We ran PBEsol on monoclinic GaInO3 in C2/m and found that its heat of formation is -1.78 eV per atom.
When Li₆SiMoO₈ in Pm, monoclinic is calculated with WC (remark: doubtful: it includes the strain energy of another functional's geometry), the heat of formation is -2.29 eV per atom.
We ran PET-OMat-S (machine-learned potential) on BaCd₂S₃ in Cmmm, orthorhombic (at 4 GPa) and found that its V/N is 25.9 Å3/atom.
We ran PBEsol on MgGeSb₂ in Pna2₁, orthorhombic and found that its computed min. direct gap is 0.373 eV.
When TiZrS₄ in P3m1, trigonal (+1.5% uniaxial deformation along [112̄0], cell otherwise fixed) is calculated with WC, the computed min. direct gap is 0.313 eV.
When KMgBi in P4/nmm, tetragonal is calculated with r2SCAN, the computed band-gap energy is 0.97 eV. As measured, KMgBi (P4/nmm) has a band gap of 0.02 eV (single crystal, 5.2 K, scanning tunnelling spectroscopy).
When K₂SrCdSb₂ in Pmc2₁, orthorhombic is calculated with HSE06+D3(BJ), the computed band-gap energy is 0.99 eV.
We ran PBE on Ca₂Co₁₀Bi₃ in R3m, rhombohedral and found that its maximum atom-resolved spin moment is 1.720 μB.